1. Ac₂MgSiN₄ (#152): DFT (r2SCAN) formation energy from the elements -1.41 eV atom⁻¹
2. Y₃Si (#62): DFT (r2SCAN) (remark: the magnetic order is undecided) largest local moment 0.16 μB, μ_0M_s 0.11 T, magnitude of the spin polarisation P at the Fermi energy 19 %, magnetic energy difference ΔE = E_other − EFM (lowest-energy other order) 1 meV per magnetic atom
3. SrMnGe (#129), (0 0 1) slab: DFT (r2SCAN) (remark: on (001), C next to Sr, H to Ge and Sr) dissociation barrier of adsorbed CH₄ (r2SCAN) 1.35 eV, dissociative adsorption barrier of gas-phase CH₄ (r2SCAN) 1.25 eV, DFT-r2SCAN transition-state energy for bond cleavage in CH₄ 1.25 eV
4. MgWC₂ (#166): DFT (r2SCAN) formation energy from the elements 0.24 eV atom⁻¹
5. Ni₂Pd (#10): DFT (r2SCAN) volume per atom 12.3 Å³/atom
6. zircon-type yttrium vanadate, F_O: the study of a defect in HSE06 (on r2SCAN+rVV10's structures) dopant donor ionisation energy from the conduction-band edge calculated with HSE06 1.48 eV, min(ET − EV, EC − ET) for the deepest defect level in HSE06 1.48 eV
7. Cd2BeTe3 (P21/c): a search for surface states (r2SCAN+rVV10) (remark: may differ on a face or cut of like energy) calculated extent of unoccupied surface states into the band gap 0.00 eV, calculated in-gap extent of occupied surface states above the bulk VBM 0.00 eV, calculated combined extension of occupied and unoccupied surface states into the gap 0.00 eV
8. LiZn₂GaS₄ (#31), P_S: the study of a defect (r2SCAN+rVV10, against HSE06's band edges) defect formation energy E_f (EF at midgap, most favorable chemical potentials) 1.19 eV
9. Cs₄In₅TaSe₁₂ (#121): the study of doping limits (r2SCAN, against HSE06's band edges) n-type doping limit below the CBM 0.58 eV
10. KSc(CO₃)₂ (#148), B_C: the study of a defect (r2SCAN, against HSE06's band edges, with one trapped carrier's self-interaction removed) dopant E_form (mid-gap Fermi level) 0.14 eV
11. Ta₂₈AgTe₄Se₄ (#111): r2SCAN+rVV10 density ρ 13.59 g/cc, formation energy ΔEcp relative to the most competing phases 31 meV atom⁻¹, atomisation energy per atom 7.19 eV atom⁻¹, DOS at the Fermi level 0.71 per eV per atom
12. TlBa₆Sr₆(O₂)₁₃ (#2), (1 1̄ 1) slab: DFT (r2SCAN) (remark: perhaps lowered by a distortion) γ_surf 0.60 J/m^2
13. LiHoTe2 (R-3m): DFT (r2SCAN) volume per atom 28.6 Å³/atom
14. α-GeSe (Pnma): vdW-DF3-opt2 volume per atom 23.3 Å³/atom; vs measured: volume = 22.91 Å³/atom (diffraction)
15. β-HfNBr (R-3m), C on N's site: r2SCAN+rVV10, against HSE06's band edges donor ionization energy 1.97 eV, EA − EV 0.99 eV, deepest defect transition level, from the nearer of the VBM and CBM 0.99 eV, acceptor PL peak energy 1.26 eV, defect capture barrier Eb (classical) 0.74 eV
16. PbPdO₂ (lead palladium oxide) (#74): r2SCAN+rVV10 net magnetization 0.00 μB per atom
17. TbY₃Au₂As₄ (#194), (101̄0) slab: DFT (r2SCAN) E_vac − EF 4.33 eV
18. Pb₂HfO₄ (#166): r2SCAN+U calculated band gap 2.27 eV
19. K₃TaSe₄ (#31): r2SCAN+rVV10 volume per atom 37.6 Å³/atom
20. Cu₂InGaS₄ (#121): DFT (r2SCAN) volume per atom 19.8 Å³/atom
21. Co₁₂Pt₁₇ (#217): DFT (r2SCAN) volume per atom 13.7 Å³/atom
22. CdInAsTe (Pmn21): DFT (r2SCAN) density ρ 5.64 g/cc, formation energy ΔEcp relative to the most competing phases 28 meV atom⁻¹, atomisation energy per atom 2.60 eV atom⁻¹
23. WRh (Pmma): DFT-PBEsol formation energy from the elements -0.19 eV atom⁻¹
24. CuZr₂(AsO₄)₃ (#167): DFT (r2SCAN) net magnetization 0.00 μB per atom